Calculated properties

A neutral Mn-on-Mg antisite defect (Mn(Mg)) in Mn3MgTe4 [P-4m2, No. 115] (32-site supercell) was studied in DFT (PBEsol), where its mean outward relaxation of the nearest neighbours around the defect equals -0.092 angstrom and its maximum atomic displacement in the host lattice equals 0.095 angstrom.

Within DFT (PBEsol), a (010)-oriented surface of monoclinic sodium hydroxide (10.1 Å thick layer) is found to have an EA of 1.42 eV.

A (100)-oriented surface of ordered Zr0.5Ti0.5O2 [Pmn21, No. 31] (7.8 Å thick layer) was studied in DFT (PBE), where its EA equals 3.61 eV.

A neutral S interstitial (S(i)) in ordered CdTe0.5S0.5 [P-4m2, No. 115] (32-site supercell) was studied in DFT (PBEsol), where its maximum atomic displacement in the host lattice equals 1.088 angstrom.

Within DFT (PBE), ordered Zr0.5Ti0.5GeSi [C2, No. 5] is found to have a D(E) averaged from about 0.4 eV below to about 0.4 eV above EF of 0.361 states/eV per atom.

Within DFT (PBE), ilmenite-type LiTaO3 [R-3] is found to have a mean atomic volume of 11.5 Å³/atom. Experimentally, LiTaO3 (R3c) has a volume of 10.56 Å³/atom (diffraction).

Within r2SCAN+rVV10, a freestanding sheet of PbO-type iron monotelluride (1L) is found to have a D(E) averaged from about 0.2 eV below to about 0.2 eV above EF of 0.538 states/eV per atom, a spin polarization ratio near the Fermi energy of 49.95 % and a largest atomic spin magnetic moment of 2.590 Bohr magnetons.

Within SevenNet-l3i5 (machine-learned potential), Al2In4PAs5 [Cm, No. 8] is found to have a K0 of 56 GPa.